DFT results

Task: estimate the HSE06@PBE result for Cd2MgO4Sn in Amm2 (+1% uniaxial strain along [010]).
Answer: calculated smallest direct gap 1.208 eV

Q: What does GW (G₀W₀@LDA) give for HfO4Sn in Cmmm?
A: The calculated smallest direct gap is 4.218 eV.

Q: What does rev-vdW-DF2 give for Sc2GaAl2N5 in C2/m?
A: The formation energy is -1.42 eV per atom.

Q: What does GGA-PBE give for willemite-II N4Si3?
A: The energy relative to the P31c structure is 96.87 meV/atom.

Task: estimate the PBE+D3(BJ) result for ordered GaSe0.25S0.75 in P3m1 (remark: without LO-TO splitting).
Answer: highest zone-center phonon 350 cm⁻¹

Q: What does r2SCAN meta-GGA give for C15 HfZn2 in Fd-3m?
A: The density of states within about 0.2 eV of the Fermi level is 1.032 states/eV per atom.

Q: What does GGA-PBEsol give for Co3RuSi4 in R3 (+2% biaxial strain in the (0001) plane)?
A: The volume is 11.5 Å³ per atom.

Task: estimate the GGA-PBEsol result for AgC2Co6Ti in P4/mmm.
Answer: density of states within about 0.2 eV of the Fermi level 0.773 states/eV per atom, spin polarisation near the Fermi level -51.73 %, largest spin moment on one atom 0.960 μB, shear modulus (Hill average) 105.6 GPa, Young's modulus (Hill average) 277.5 GPa and elastic constant C11 459.9 GPa

Task: estimate the PET-OMat-S (machine-learned potential) result for Fe2Pd9Pt in P4/mmm.
Answer: bulk modulus 150 GPa

Q: What does GGA-PBEsol give for LuAgV4O12 in P-1 (+1% biaxial strain in the (001) plane) (remark: doubtful)?
A: The electron effective mass is 2.47 electron masses.

Q: What does PBE+SOC give for rutile O2Sn (+1.5% shear strain between [100] and [001]) (remark: without LO-TO splitting)?
A: The highest zone-center phonon is 707 cm⁻¹.
Experiment gives unstrained O2Sn (rutile, P42/mnm) a highest zone-centre phonon of 779.5 cm⁻¹ (powder, 80 K, Raman spectroscopy).

Task: estimate the vdW-DF result for Cl6LiNb in R-3 (-0.8% uniaxial strain along [0001]) (remark: doubtful).
Answer: hole mass (harmonic mean over directions) 3.009 m_e

Task: estimate the GFN1-xTB (tight binding) result for C6GeSi5 in P3m1.
Answer: volume 11.4 Å³ per atom

Q: What does GGA-PBE give for Co4AgCu3 in I4/mmm?
A: The magnetic moment is 0.89 μB per atom.

Q: What does GGA-PBEsol give for BaMo6S8 in R-3 (+1.6% biaxial strain in the (0001) plane, other dimensions held) (remark: doubtful)?
A: The density of states within about 0.4 eV of the Fermi level is 0.487 states/eV per atom.

Task: estimate the HSE06 hybrid DFT result for O4SiTi in P2 (-2.4% uniaxial strain along [010]).
Answer: calculated smallest direct gap 5.364 eV

Q: What does r2SCAN meta-GGA give for AsGa3Sb2 in Imm2?
A: The lattice constant a is 4.232 Å, the lattice constant b is 12.68 Å, the lattice constant c is 5.971 Å, the density is 5.467 g/cm³, the mean distance to the nearest neighbour is 2.527 Å and the shortest distance from Ga to its first shell of neighbours is 2.460 Å.

Q: What does GGA-PBEsol give for Pt2In3Ga in P-4m2 (at 1.5 GPa)?
A: The density of states within about 0.2 eV of the Fermi level is 0.385 states/eV per atom.

Task: estimate the GGA-PBEsol result for SiO2 in P6222 (+1.2% biaxial strain in the (0001) plane).
Answer: calculated smallest direct gap 5.911 eV
As measured, unstrained SiO2 (P42/mnm) has an optical gap of 8.75 eV (single crystal, 290 K, optical absorption threshold).

Task: estimate the GGA-PBEsol result for KSrHfBiO6 in F-43m (+1.5% biaxial strain in the (001) plane).
Answer: density 7.008 g/cm³, mean distance to the nearest neighbour 2.241 Å, shortest distance from Bi to its first shell of neighbours 2.064 Å, longest distance from Bi to its first shell of neighbours 2.109 Å and strain normal to the (001) plane -0.572 %

Q: What does PET-OMat-S (machine-learned potential) give for HgTe3Zn2 in P3m1?
A: The formation energy is -0.35 eV per atom.

Q: What does MACE-MPA-0 (machine-learned potential) give for C2TaZr in R-3m (-2% uniaxial strain along [0001])?
A: The volume is 11.9 Å³ per atom.

Q: What does GLLB-SC give for orthorhombic BaO3Ti (+1.5% uniaxial strain along [100])?
A: The calculated smallest direct gap is 4.560 eV.
Experiment gives unstrained BaO3Ti (tetragonal, P4mm) a smallest direct gap of 3.05 eV (single crystal, 298 K, from k^2 extrapolation, optical absorption edge).

Task: estimate the PET-MAD-S 1.6 (machine-learned potential) result for ordered Mg0.5Zn0.5Se in P-4m2 (remark: without LO-TO splitting).
Answer: highest zone-center phonon 309 cm⁻¹